monoclinic ordered Hf0.5Ti0.5Se2 (P2/m, #10), +2% biaxial strain parallel to (100)
functional: HSE06+D3(BJ)
calculated band gap: 0.25 eV

Ca2FeWO6 (Fm-3m)
functional: HSE
remark: doubtful: the run may have ended in a false, metastable or unconverged electronic or spin state
largest spin moment on one atom: 0.001 μB

rhombohedral KPt2Se3 (R-3m, #166)
functional: GGA-PBEsol
volume: 25.3 Å³ per atom

tetragonal Pd4Ag3 (I4/mmm, #139)
functional: PET-OMat-S (machine-learned potential)
lowest optical phonon at the zone centre (negative if imaginary): 50.04 cm⁻¹

LaY3Pd4O10 (Pm)
functional: r²SCAN
static permittivity: 17.6

monoclinic SbTe2 (C2/m, #12)
functional: r²SCAN+D3(BJ)
mean distance from the Te site to its first shell of neighbours: 2.938 Å

monoclinic Rb2Zn2OSe2 (C2/m, #12)
functional: r²SCAN
volume: 24.0 Å³ per atom

rhombohedral CaIrGaSi (R3m, #160)
functional: PET-OMAD-S (machine-learned potential)
energy of formation: -0.63 eV per atom

rhombohedral Hf2GaC (R-3m, #166), uniaxial strain ε = +1.5% along [11-20]
functional: GGA-PBEsol
lowest optical phonon at the zone centre (negative if imaginary): 116.5 cm⁻¹

ScSbO4 (Cmmm), +0.8% uniaxial strain along [010]
functional: r²SCAN
remark: without LO-TO splitting
top optical phonon: 776 cm⁻¹

orthorhombic Sr2CdO3 (Immm, #71)
functional: r²SCAN
remark: doubtful: two programs disagree under PBEsol
static permittivity: 31.6

rhombohedral zinc silicon diarsenide (ZnSiAs2) (R3m, #160), under an applied pressure of 3 GPa
functional: MGGAC
remark: doubtful: so small a gap may close between the k-points
calculated band gap: 0.02 eV
lab value: ZnSiAs2 (chalcopyrite, I-42d) at ambient pressure: band gap = 1.74 eV (298 K, pseudodirect)

NaLiO (Cmmm)
functional: GGA-PBEsol
highest zone-centre vibration of the computed cell: 617.3 cm⁻¹

L12 zirconium trialuminide (Pm-3m, #221)
functional: revTPSS
energy of formation: -0.48 eV per atom
lab value: ZrAl3 (I4/mmm): formation enthalpy = -196 kJ/mol (Knudsen effusion)

orthorhombic CuNCO (Cmcm, #63)
functional: MACE-MPA-0+D3(BJ) (machine-learned potential)
highest zone-centre vibration of the computed cell: 2136 cm⁻¹

rhombohedral Ba2NiZn (R3m, #160)
functional: PBEsol+DMFT
calculated band gap: 0.00 eV

cubic Ta6AgSn (Pm-3, #200)
functional: TPSS
volume: 18.1 Å³ per atom

r-boron nitride, uniaxial strain ε = +3% along [11-20]
functional: rev-vdW-DF2
remark: doubtful: two programs disagree under rev-vdW-DF2
mean lattice thermal conductivity at 300 K: 343.6 W/(m K)
lattice thermal conductivity across the c axis at 300 K: 510.0 W/(m K)
lattice thermal conductivity along the c axis at 300 K: 10.79 W/(m K)
mean lattice thermal conductivity at 300 K with a single isotope of each element: 396.6 W/(m K)
lab value: unstrained BN (hexagonal, P63/mmc): thermal conductivity = 3 W/(m K) (along c, approximate value); unstrained BN (phase not stated): thermal conductivity = 60 W/(m K) (ceramic, 298 to 373 K), thermal conductivity = 390 W/(m K) (polycrystal, in the basal plane, 300 K, pyrolytic, 4.4% porosity)

Rh4AgLi (Pmmm), +1.2% shear strain between [010] and [001]
functional: MACE-MPA-0 (machine-learned potential)
lowest optical phonon at the zone centre (negative if imaginary): 63.48 cm⁻¹

orthorhombic dicalcium stannate (Ca2SnO4) (Pbam, #55), under an applied pressure of 3 GPa
functional: GGA-PBEsol
volume: 12.6 Å³ per atom
lab value: Ca2SnO4 (Pbam) at ambient pressure: volume = 13.02 Å³/atom (diffraction)

orthorhombic In4AuSb5 (Imm2, #44)
functional: GGA-PBEsol
volume: 33.4 Å³ per atom

wurtzite cadmium monosulfide, biaxially strained by +1.5% in the (11-20) plane, cell otherwise fixed
functional: MACE-MPA-0 (machine-learned potential)
energy relative to the unstrained cell: 4.100 meV/atom
mean in-plane stress, positive in tension: 1.618 GPa

tetragonal YRh2B2C (I4/mmm, #139)
functional: HSE
density of states within about 0.2 eV of the Fermi level: 0.219 states/eV per atom

tetragonal VTaSi (P4/nmm, #129)
functional: optB88-vdW
density of states within about 0.2 eV of the Fermi level: 0.808 states/eV per atom

tetragonal NaAlSiO4 (I-4, #82)
functional: GGA-PBEsol
volume: 13.5 Å³ per atom
lab value: NaAlSiO4 (P32): volume = 13.44 Å³/atom (300 K, diffraction)

monoclinic BiSb3S4TeSe (Cm, #8)
functional: HSE06+D3(BJ)
hole mass (harmonic mean over directions): 0.547 m_e
highest zone-centre vibration of the computed cell: 273.9 cm⁻¹
energy of mixing from BiSb3S4Te2 and BiSb3S4Se2 in the Cm structure: 3.929 meV/atom

monoclinic Sr2CrNbO6 (C2/m, #12), uniaxial strain ε = +3% along [010]
functional: CAM-B3LYP
remark: not the ground state
volume: 12.4 Å³ per atom

1T-tantalum(IV) selenide, uniaxial strain ε = -1.6% along [11-20]
functional: rev-vdW-DF2
volume: 22.0 Å³ per atom
lab value: unstrained TaSe2 (P63/mmc): volume = 21.58 Å³/atom (diffraction)

cubic ordered PtAl0.25Ga0.75Ge (P-43m, #215), uniaxial strain ε = +1% along [001]
functional: r²SCAN
volume: 17.6 Å³ per atom

tetragonal GaAl2N2P (I-4m2, #119)
functional: LDA
density of states within about 0.2 eV of the Fermi level: 0.072 states/eV per atom

cinnabar (mercury(II) sulfide), +0.8% biaxial strain parallel to (11-20)
functional: r²SCAN+D3(BJ)
lowest optical phonon at the zone centre (negative if imaginary): 35.95 cm⁻¹

tetragonal LaNiGa3 (I4mm, #107)
functional: SCAN
remark: doubtful: it includes the strain energy of another functional's geometry
energy of formation: -0.71 eV per atom